Calculated properties

With HSE06, we obtain for Nb substituting for Zr in ScZr4 (C2/m) (1 in 24) an average DOS within approximately ±0.4 eV of the Fermi level of 1.138 states/eV per atom.
Calculations on Cu3Au-type Mn3Pt with r²SCAN yield an average DOS within approximately ±0.4 eV of the Fermi level of 0.629 states/eV per atom, a spin polarization near the Fermi level of -49.26 % and a max. atomic spin moment ms of 4.039 μ_B. Measurements on it find an ordered moment of 3 μB (for Mn, 77 K, neutron powder diffraction).
With HSE06+D3(BJ), we obtain for TaNb2WSe8 (Pmm2) an average DOS within approximately ±0.4 eV of the Fermi level of 0.402 states/eV per atom.
With PBEsol, we obtain for a neutral Sc vacancy in Y3Sc2 (R-3m) (35-atom cell) an average DOS within approximately ±0.4 eV of the Fermi level of 1.602 states/eV per atom.
Calculations on a substitutional Cd impurity at the Pd site in Ba2SrPd (Immm) (with 11.1% cadmium) with PBEsol yield an average DOS within approximately ±0.4 eV of the Fermi level of 0.853 states/eV per atom.
With HISS, we obtain for a neutral vacant Cu site in Pt7Cu2 (P-31m) (simulation box of 27 atoms) an average DOS within approximately ±0.4 eV of the Fermi level of 0.589 states/eV per atom.
With HSE06, we obtain for a neutral vacant Zr site in MgZr2Pd9 (P4/mmm) (simulation box of 24 atoms) an average DOS within approximately ±0.4 eV of the Fermi level of 0.531 states/eV per atom.
Calculations on a substitutional Zn impurity at the Ag site in YAg2Al (Fm-3m) (on 1 of 32 sublattice sites) with PBEsol (remark: doubtful: the k-mesh, or the interpolation on it, may be too coarse) yield an average DOS within approximately ±0.4 eV of the Fermi level of 0.443 states/eV per atom.
With r²SCAN, we obtain for a neutral vacant Ca site (8-fold site) in CaGe2 (P-3m1) (simulation box of 36 atoms) an average DOS within approximately ±0.4 eV of the Fermi level of 0.145 states/eV per atom.
With PBEsol, we obtain for Ba2NdCu2NbO8 (P4/mmm) an average DOS within approximately ±0.4 eV of the Fermi level of 0.488 states/eV per atom, a spin polarization near the Fermi level of 73.92 % and a max. atomic spin moment ms of 2.705 μ_B. Experimentally, Ba2NdCu2NbO8 (phase not stated) has an ordered moment of 0.74 μB (powder, for Nd, along c, saturation moment, neutron diffraction).
Calculations on BaMo3Se3 (P6_3/m) with optPBE-vdW yield an average DOS within approximately ±0.4 eV of the Fermi level of 0.559 states/eV per atom.
Calculations on a substitutional Te impurity at the S site (site 1 of 4) in 6R-TaS2 (on 1 of 16 sublattice sites) with HSE12s (remark: doubtful: the cells may differ in a second way, such as a distortion that only some of them made, so their differences needn't come from the stated change) yield an average DOS within approximately ±0.4 eV of the Fermi level of 0.406 states/eV per atom.
With r2SCAN+rVV10, we obtain for the neutral C self-interstitial in ZrCoC (P-62m) (simulation box of 27 atoms) an average DOS within approximately ±0.4 eV of the Fermi level of 0.319 states/eV per atom, a spin polarization near the Fermi level of 5.63 %, a net spin magnetic moment per cell of 8.838 μ_B and a max. atomic spin moment ms of 1.301 μ_B.
With r²SCAN, we obtain for a substitutional Nb impurity at the W site (next to 1 Ge and 9 Si) in ordered W0.75Mo0.25Ge0.25Si1.75 (Imm2) (on 1 of 9 sublattice sites) an average DOS within approximately ±0.4 eV of the Fermi level of 0.171 states/eV per atom.
With HSE06+D3(BJ), we obtain for a neutral vacant S site (site 3 of 8) in SnZrNb2S8 (P3m1) (simulation box of 48 atoms) an average DOS within approximately ±0.4 eV of the Fermi level of 0.347 states/eV per atom.
With PBEsol, we obtain for a substitutional Bi impurity at the vanadium site (site 1 of 3) in V5S8 (C2/m) (on 1 of 10 sublattice sites) (remark: doubtful: the moment doesn't fit the electron count, so bands are partly filled on this k-mesh) an average DOS within approximately ±0.4 eV of the Fermi level of 0.642 states/eV per atom, a spin polarization near the Fermi level of 14.24 %, a net spin magnetic moment per cell of 2.405 μ_B and a max. atomic spin moment ms of 1.602 μ_B.
With HSE06, we obtain for MgPd4Sb (C2/m) an average DOS within approximately ±0.4 eV of the Fermi level of 0.291 states/eV per atom.
Calculations on neutral Ti on the Mo site in TiMoMn4 (F-43m) (simulation box of 24 atoms) with r²SCAN yield an average DOS within approximately ±0.4 eV of the Fermi level of 1.341 states/eV per atom.
Calculations on a substitutional Na impurity at the Sr site in Sr2Ag4GaSn3 (C222) (on 1 of 6 sublattice sites) with PBEsol yield an average DOS within approximately ±0.4 eV of the Fermi level of 0.465 states/eV per atom.
With LDA, we obtain for Co2PdNi (P3m1) (remark: doubtful: the average over energy may be far from the value at the Fermi level itself, and can even change the other way) an average DOS within approximately ±0.4 eV of the Fermi level of 1.187 states/eV per atom.
Calculations on a neutral Cu vacancy in RhCuZn6 (Pmm2) (32-atom cell) with HSE06 yield an average DOS within approximately ±0.4 eV of the Fermi level of 0.252 states/eV per atom.
With optB88-vdW, we obtain for a substitutional Cu impurity at the Ni site (site 2 of 4) in Pt3PdNi4 (P4mm) (with 25% copper) an average DOS within approximately ±0.4 eV of the Fermi level of 1.287 states/eV per atom, a spin polarization near the Fermi level of -34.91 %, a net spin magnetic moment per cell of 3.242 μ_B and a max. atomic spin moment ms of 0.772 μ_B.
Calculations on a neutral Cu-on-Au antisite (site 2 of 7) in Au14CuGe (Amm2) (32-atom cell) with HSE06 yield an average DOS within approximately ±0.4 eV of the Fermi level of 0.272 states/eV per atom.
Calculations on neutral Cr on the W site in WCr2 (Fd-3m) (simulation box of 24 atoms) with AM05 yield an average DOS within approximately ±0.4 eV of the Fermi level of 1.286 states/eV per atom, a spin polarization near the Fermi level of 1.41 %, a net spin magnetic moment per cell of 3.078 μ_B and a max. atomic spin moment ms of 1.797 μ_B.